At the DFT (LDA) level, Li2BeSn in #216 shows a volume of 13.9 Å³/atom.
At the MACE-MPA-0 (machine-learned potential) level, Ir5CoAl4 in #123 (biaxial ε_∥ = -1%, (001) plane) shows a volume of 13.4 Å³/atom.
According to DFT-HSE06, Pb2AgCuS2F2 in #115 has a volume of 18.3 Å³/atom.
At the SevenNet-0 (machine-learned potential) level, NiWO4 in #13 (biaxial ε_∥ = +2%, (010) plane) shows a volume of 11.5 Å³/atom. Measurements on unstrained NiWO4 (P2/c) find a volume of 10.65 Å³/atom (diffraction).
According to r2SCAN+rVV10, Ti2HgBr4 in #12 has a volume of 27.6 Å³/atom.
At the TM level, BeCdGe2P4 in #82 shows a volume of 19.5 Å³/atom.
At the DFT-PBEsol level, La2Sn2O7 in Fd-3m (-3% uniaxial strain along [110]) shows a volume of 13.7 Å³/atom.
According to DFT-HSE06, HfZrPt12In2 in #139 (biaxial ε_∥ = +4.5%, (110) plane) has a volume of 16.6 Å³/atom.
According to PET-MAD-S 1.6+D3(BJ) (machine-learned potential), C4H6N4O3S2 in #2 has a volume of 10.5 Å³/atom. Measurements on it find a volume of 10.81 Å³/atom (100 K, diffraction).
At the EAM (force field) level, Fe4PtNi in #191 (biaxial ε_∥ = +1%, (0001) plane) shows a volume of 11.6 Å³/atom.
According to DFT-r2SCAN, KLiSn4Cl10 in I422 has a volume of 26.9 Å³/atom.
According to r2SCAN+rVV10, Nb3VAu2 in #12 has a volume of 16.7 Å³/atom.
According to MACE-MPA-0 (machine-learned potential), Co2In in #12 has a volume of 14.2 Å³/atom.
According to optB88-vdW, LaAuO2 in #58 (biaxial ε_∥ = +0.5%, (010) plane) has a volume of 17.3 Å³/atom.
At the vdW-DF-C09 level, Sr2IrPt3In4 in #115 shows a volume of 22.7 Å³/atom.
At the DFT-r2SCAN level, Cs2RhF5 in #123 shows a volume of 21.8 Å³/atom.
According to DFT-PBEsol, Sr2CuFeO3S in P4/nmm has a volume of 14.3 Å³/atom.
According to DFT-PBEsol, ZnGaSnBi3 in #44 has a volume of 33.4 Å³/atom.
According to HISS, YScTi2V2Ir4 in #21 has a volume of 17.8 Å³/atom.
At the MS1 level, Sr2Pt3ZnGe4 in #115 shows a volume of 19.5 Å³/atom.
At the DFT-r2SCAN level, NaMg3CdP3 in #25 shows a volume of 22.9 Å³/atom.
According to DFT-PBEsol, TiMoSi6C8 in R3m (at 20 GPa) has a volume of 10.1 Å³/atom.
At the DFT-PBEsol level, K2NiF4-type Sr2SnO4 in #139 (P = 3 GPa) shows a volume of 14.5 Å³/atom.
At the SevenNet-0 (machine-learned potential) level, Co5Fe2 in #12 shows a volume of 11.0 Å³/atom.
According to B3PW91, Li2MoSe4 in #227 has a volume of 23.7 Å³/atom.
According to DFT-PBEsol, InGa2 in #139 has a volume of 20.4 Å³/atom.
According to DFT-r2SCAN, Hf4Pt4Zn3Cd in #2 has a volume of 17.4 Å³/atom.
At the PET-OMat-S (machine-learned potential) level, Y2Pt10Al3Ga in #38 shows a volume of 16.1 Å³/atom.
At the DFT-PBEsol level, hexagonal HfB2 shows a volume of 9.8 Å³/atom. Measurements on it find a volume of 9.90 Å³/atom (diffraction).
At the N12 level, ZrTiCo2 in #225 (biaxial ε_∥ = -1.6%, (111) plane) shows a volume of 14.1 Å³/atom.
At the MACE-MPA-0 (machine-learned potential) level, Ni7Ge2Si2 in #156 shows a volume of 12.1 Å³/atom.
According to PET-OMAD-S (machine-learned potential), Ag3Rh3Ir6Al4 in Cm (at 4 GPa) has a volume of 14.1 Å³/atom.